DFT results

Q: What does LDA give for Zr2RuSi2 (Immm)?
A: The calculated E_gap is 0.00 eV.

Q: What does r²SCAN+SOC give for BaFeRuO₆ (#149) (remark: doubtful: the gap is so narrow that the bands may be crossed or inverted)?
A: The calculated E_gap is 0.08 eV.

Q: What does HSE06 give for SrGa₂Te₄ (#66)?
A: The calculated E_gap is 1.18 eV.
Experimentally, SrGa2Te4 (I4/mcm) has a band gap of 0.93 eV (powder, 295 K, diffuse reflectance).

Task: estimate the DD-r²SCANH result for Ti₂Ge₃C₅ (#156).
Answer: calculated E_gap 1.63 eV

Q: What does PBEsol give for Al₆Ge₅ (#167)?
A: The calculated E_gap is 0.38 eV.

Task: estimate the PBEsol result for Y₃LuGa₃B (#8).
Answer: calculated E_gap 0.00 eV

Q: What does HSE06 give for Al₅In₃ (#38)?
A: The calculated E_gap is 0.00 eV.

Q: What does DD-r²SCANH+SOC give for Na₂CaZnF₆ (#225)?
A: The calculated E_gap is 10.59 eV.

Task: estimate the HSE06 result for CsRbIn₂I₆ (#8) (in the CsRbIn₂Br₆ lattice).
Answer: calculated E_gap 2.66 eV

Task: estimate the rVV10 result for Cd3HgS2Se2 (R3m) (+2% biaxial strain in the (10-10) plane).
Answer: calculated E_gap 0.00 eV

Q: What does HISS give for CsErTe₂ (#166) (remark: not the ground state; doubtful)?
A: The calculated E_gap is 2.25 eV.

Task: estimate the HSE06 result for IrGaGe (F-43m).
Answer: calculated E_gap 0.00 eV

Q: What does HSE06 give for HfTiZrSn (#99)?
A: The calculated E_gap is 0.00 eV.

Task: estimate the LDA (VWN) result for Zr₅Sn (#65).
Answer: calculated E_gap 0.00 eV

Task: estimate the HISS+SOC result for SrAcGaO₄ (#107).
Answer: calculated E_gap 5.47 eV

Q: What does HSE06 give for SiGe (#186) (-0.5% (101̄0) biaxial strain)?
A: The calculated E_gap is 1.00 eV.
When Si0.5Ge0.5 (alloy, amorphous) is measured, the optical gap is 1.43 eV (film, hydrogenated a-Si,Ge:H, about 50 at.% Ge, magnetron sputtered, Tauc plot).